First-principles data

We ran M11 on ordered Cs$_{0.25}$K$_{0.75}$Cl (space group Cmmm) (biaxial ε$_∥$ = +4.5%, (010) plane) and found that its calculated smallest valence-to-conduction band gap at the same k-point is 10.30 eV.

Experiment gives Ag3LiO2 (Ibam) a volume of 14.10 Å³/atom (diffraction). When Ag$_3$LiO$_2$ (space group Amm2) is calculated with MACE-MPA-0 (machine-learned potential), the V/N is 14.7 Å^3/atom.

We ran MACE-MPA-0 (machine-learned potential) on HfGd$_3$O (space group P$\bar{4}$m2) and found that its B$_0$ is 88 GPa.

When InZr$_2$Mg (space group Fm$\bar{3}$m) is calculated with PBEsol, the V/N is 21.2 Å^3/atom.

We ran SevenNet-0+D3(BJ) (machine-learned potential) on Ga$_3$Tl$_3$S$_3$Te$_2$Se (space group P31m) and found that its formation enthalpy is -0.31 eV/atom.

When Al$_4$InP$_2$Sb$_3$ (space group R3m) is calculated with HISS, the calculated smallest valence-to-conduction band gap at the same k-point is 0.528 eV.

We ran r²SCAN+D3(BJ)-ATM on WNbAsP (space group Imm2) and found that its formation enthalpy is -0.59 eV/atom.

When Au2Al (space group I4/mcm) is calculated with PBEsol, the ħω_p (directional average) is 6.520 eV, the Drude plasma frequency for light polarized in the basal plane is 5.348 eV, the c-axis unscreened plasma energy is 8.387 eV, the mean ρ$_0$ × λ over crystal directions is 14.35 10⁻¹⁶ Ω m², the in-plane ρλ product is 20.09 10⁻¹⁶ Ω m² and the ρ × λ parallel to the c axis is 9.128 10⁻¹⁶ Ω m².